Calculated properties

ZrSn2S4Se2 in C2/m was studied in BEEF-vdW, where its calculated smallest direct gap equals 1.075 eV.

The (001) surface of SiSn in P4322 (4.5 Å film, hydrogen-capped) was studied in GW (G₀W₀@r²SCAN), where its calculated smallest direct gap equals 4.240 eV.

Within HSE06, a (10-10) film of CdO (about 13 Å thick, with S for the outermost O) is found to have a calculated smallest direct gap of 0.252 eV.

Within HISS, layered perovskite ZnK2F4(100) surface (10.2 Å thick film) is found to have a calculated smallest direct gap of 7.476 eV.

Within HSE06, Ga3Al2Sb5 in C2 is found to have a calculated smallest direct gap of 1.427 eV. In the lab, Al0.4Ga0.6Sb (alloy, F-43m) shows a band gap of 1.16 eV (300 K, cast ingot, p-type 8.6e17 to 2.8e18 cm-3, optical).

Within HSE06, SnSe in I4/mmm (remark: doubtful) is found to have a calculated smallest direct gap of 1.355 eV. In experiments on SnSe (orthorhombic (GeS-type, Pnma)), the smallest direct gap is 1.07 eV (single crystal, 20 K, photoreflectance).

CsAsH in C2/m was studied in LDA, where its calculated smallest direct gap equals 0.568 eV.

AlGaNP(110) surface in Pmc21 (6.1 Å thick film) was studied in HISS, where its calculated smallest direct gap equals 3.813 eV.

MgCa2S3(010) surface in Immm (13.8 Å thick film) was studied in HSE06, where its calculated smallest direct gap equals 3.806 eV.

The (100) surface of Rb2PbO3 in Pnma (9.1 Å film) was studied in HSE06, where its calculated smallest direct gap equals 1.747 eV.

CdZn3O4 in I-42m was studied in HSE06, where its calculated smallest direct gap equals 1.881 eV. Experimentally, CdZn3O4 (alloy, P63mc) has a band gap of 2.46 eV (film, near-band-edge luminescence).

Within HSE03, a nanosheet of TiZr2S4Se2 in Cm (layer number N = 1) is found to have a calculated smallest direct gap of 1.183 eV.

A (110)-oriented slab of ZnCd2Se3 (thickness ≈ 8 Å, indexed as {21-30} in the underlying hexagonal cell, S substituted for the outermost Se) was studied in r2SCAN, where its calculated smallest direct gap equals 2.177 eV.

Within HSE06, Al3Ga2N5(010) surface in C2/m (8.2 Å thick film) is found to have a calculated smallest direct gap of 3.453 eV. In the lab, Al3Ga2N5 (alloy, P63mc) shows a band gap of 5.0 eV (film, 10 K, band-edge photoluminescence peak).

Within r²SCAN+D3(BJ), Sn5S6(010) surface in C2/m (11.2 Å thick film) is found to have a calculated smallest direct gap of 0.657 eV.

Within HSE06, the (010) surface of Bi2AsS2 in C2/m (8.1 Å film) (remark: doubtful: the gap is so narrow that the bands may be crossed or inverted) is found to have a calculated smallest direct gap of 0.170 eV.

Within PBEsol, SnZn2GeAs4(100) surface in I-4 (8.6 Å thick film) is found to have a calculated smallest direct gap of 0.423 eV.

Within HSE06, a (001)-oriented slab of AlBiO3 (film thickness ~10 Å, plane indexed on the ordered lattice, Y replacing the outermost Bi atoms) is found to have a calculated smallest direct gap of 4.338 eV.

AgYS2(100) surface in P2/m (6.5 Å thick film) was studied in HSE06, where its calculated smallest direct gap equals 2.977 eV.

Within HISS, Cu2CaSrP2(11-20) surface in P-3m1 (6.0 Å thick film) is found to have a calculated smallest direct gap of 1.378 eV.

Within HSE06, Ga4InAsSb4 in Imm2 is found to have a calculated smallest direct gap of 0.643 eV.

In3AsS3 in Cm was studied in HSE06, where its calculated smallest direct gap equals 1.248 eV.

Within r2SCAN, ZnHgSeTe(11-20) surface in P3m1 (10.7 Å thick film) is found to have a calculated smallest direct gap of 1.063 eV.

Within PBEsol, Al2GaAs3(010) surface in Pmn21 (12.1 Å thick film) is found to have a calculated smallest direct gap of 1.349 eV.

Within r2SCAN, PdRb2O2(010) surface in Immm (12.3 Å thick film) is found to have a calculated smallest direct gap of 1.191 eV.

Ga4InNAs4(11-20) surface in R3m (7.8 Å thick film) was studied in PBEsol, where its calculated smallest direct gap equals 0.884 eV.

SrCO3(010) surface in P21/m (5.1 Å thick film) was studied in r2SCAN, where its calculated smallest direct gap equals 4.883 eV.

Cd2SSe in I41/amd was studied in HISS, where its calculated smallest direct gap equals 1.922 eV.

Within HISS, SnCs2BrI3(100) surface in Immm (5.8 Å thick film) is found to have a calculated smallest direct gap of 2.432 eV.

Within HSE12, Al3PAs2 in Cmc21 is found to have a calculated smallest direct gap of 3.014 eV and a hole mass (harmonic mean over directions) of 0.362 m_e.

Within HSE06@PBE, AlGaN2(010) surface in Cm (6.3 Å thick film) is found to have a calculated smallest direct gap of 3.572 eV.

Within HSEsol, Al2GaP3(10-10) surface in P31m (5.8 Å thick film) is found to have a calculated smallest direct gap of 2.155 eV.